| Crystal | Space group | System | observed | Theory | Remark | Result |
|---|---|---|---|---|---|---|
| PbInLi2 | Fm-3m, cubic | biaxially strained by +1% in the (001) plane | - | GGA-PBE | - | mean atomic volume 22 Å^3/atom |
| Mg2TiO4 | P4122 | - | - | r²SCAN | doubtful | orientationally averaged effective hole mass (harmonic average) 1.614 m_e |
| Cu3PSe4 | Pmn21 | - | a = 7.697, b = 6.661, c = 6.381 Å (diffraction, on the paper's own axes) | r²SCAN | - | cell length a 7.676 Å; cell length b 6.669 Å; unit-cell parameter c 6.375 Å; calculated density 5.470 g/cc; mean nearest-neighbour (NN) spacing 2.315 Å; shortest Se–X distance (X in the first shell) 2.259 Å |
| AuAg9InSn | P4mm | - | - | r²SCAN | - | mean atomic volume 18 Å^3/atom |